Simulation summary

Formula & Space group & Case & Functional & Result & measured \\
\hline
monoclinic intermetallic V$_{8}$MoTc$_{2}$(110) slab & #12 & - & r²SCAN & work function 4.0 eV & - \\
cubic lanthanum germanide La$_{4}$Ge$_{3}$ & #220 & - & r2SCAN+rVV10 & E$_{form}$ -1.0 eV/atom & - \\
chalcopyrite SnMgP$_{2}$ & - & - & HSE & theoretical smallest valence-to-conduction band separation at the same k-point 2.10 eV & - \\
A15 OsMo$_{3}$ & - & - & r²SCAN & K$_{0}$ 305 GPa & - \\
NaAsTe2 & C2 & - & r2SCAN+rVV10 & cell volume per atom 30 Å^3/atom & - \\
hexagonal Mn5Si3 & P63/mcm & - & r²SCAN & cell volume per atom 13 Å^3/atom & volume 12.38 Å³/atom (diffraction) \\
tetragonal ruthenium tantalum oxide RuTaO$_{4}$(100) slab & #109 & - & r²SCAN & surface energy per unit area 1.2 J/m² & - \\
orthorhombic intermetallic NaPtPb$_{2}$(010) slab & #63 & - & r²SCAN & work function 3.1 eV & - \\
tetragonal sodium cerium oxide Na$_{6}$CeO$_{5}$ & #107 & - & r²SCAN & E$_{form}$ -2.0 eV/atom & - \\
Ag2Ga2TeS3 & C2 & - & HSE & theoretical smallest valence-to-conduction band separation at the same k-point 1.97 eV & - \\
BaV3O8 & P21/m & - & r2SCAN+U & K$_{0}$ 73 GPa & - \\
cubic intermetallic HfMnFe$_{4}$(210) slab & #216 & - & r²SCAN & work function 3.9 eV & - \\
tetragonal intermetallic RuIn$_{2}$ & #123 & - & r²SCAN & calculated density 8.69 g/cm^3; signed distance to the hull of all other phases (positive above) 50 meV per atom; cohesive energy E$_{c}$ 3.86 eV/atom; density of states at the Fermi level 0.42 per eV per atom & - \\
orthorhombic barium palladium silicide Ba$_{2}$Pd$_{3}$Si$_{5}$ & #72 & - & r²SCAN & cell volume per atom 20 Å^3/atom & - \\
ZrVMo & Imma & (010) surface & r²SCAN & work function 3.9 eV & - \\
trigonal BaSiTeO$_{6}$ & #149 & - & diffusion Monte Carlo on cohesion (with LDA's fixed nodes, against r2SCAN) & DMC correction to E$_{coh}$ -0.08 eV/atom & - \\
rhombohedral lithium vanadium oxide Li$_{3}$V$_{5}$O$_{8}$ & #166 & - & r²SCAN & calculated density 4.70 g/cm^3; signed distance to the hull of all other phases (positive above) 11 meV per atom; cohesive energy E$_{c}$ 5.67 eV/atom & - \\
orthorhombic intermetallic TiW$_{3}$ & #71 & - & r²SCAN & K$_{0}$ 256 GPa & - \\
ZrPt8 & I4/mmm & (301) surface & r²SCAN & surface energy per unit area 1.8 J/m² & - \\
monoclinic Tb$_{5}$AsS$_{5}$ & #12 & - & r²SCAN & calculated density 6.50 g/cm^3; signed distance to the hull of all other phases (positive above) 3 meV per atom; density of states at the Fermi level 0.25 per eV per atom & - \\
Mg2MnFe3 & R-3m & double counting: fixed, bands: pbesol, kelvin: 600 & PBEsol+DMFT at 600 K with a fixed double counting & relative DMFT spectral weight of the magnetic ions at the poorer gap edge (taken as 0 for no gap or a gap set by a wide band) 0.00 %; average long-lived magnetic moment of the Mn atoms from DMFT 2.96 μ_B & - \\
trigonal lithium magnesium aluminum hydride LiMgAlH$_{6}$(10-11) slab & #150 & - & r²SCAN & surface energy per unit area 0.6 J/m² & - \\
rhombohedral vanadium molybdenum oxide V$_{2}$Mo$_{2}$O$_{11}$ & #166 & - & r2SCAN+U & E$_{form}$ -2.0 eV/atom & - \\
tetragonal Ca$_{5}$Sb$_{3}$O & #140 & - & r²SCAN & net magnetization 0.0 Bohr magnetons per atom & - \\
monoclinic silver magnesium gallium selenide AgMgGaSe$_{3}$ & #9 & - & r²SCAN & cell volume per atom 25 Å^3/atom & - \\
LaMg3Ni & P21/m & - & r²SCAN & E$_{form}$ -0.1 eV/atom & - \\
Sr3Pd4As4 & Pmmm & - & r2SCAN+rVV10 & cell volume per atom 21 Å^3/atom & - \\
Th3P4-type La$_{3}$Te$_{4}$ & - & - & GGA-PBEsol & K$_{0}$ 59 GPa & bulk modulus 50 GPa (experimental value quoted in Table 1) \\
FeCo4In5 & P4/mmm & - & r²SCAN & shear modulus of elasticity 59 GPa; Young modulus 148 GPa & - \\
orthorhombic intermetallic Nb$_{4}$Mo$_{3}$Ru & #47 & - & derived from VASP (r2SCAN) and from the RPA on formation and cohesion (on r2SCAN's orbitals) & shift in formation energy E$_{f}$ on going from DFT to RPA 0.002 eV/atom & - \\
orthorhombic RuScSi(101) slab & - & - & r²SCAN & surface energy per unit area 1.5 J/m² & - \\
rhombohedral manganese iron silicide Mn$_{3}$FeSi$_{4}$ & #146 & - & r²SCAN & E$_{form}$ -0.3 eV/atom & - \\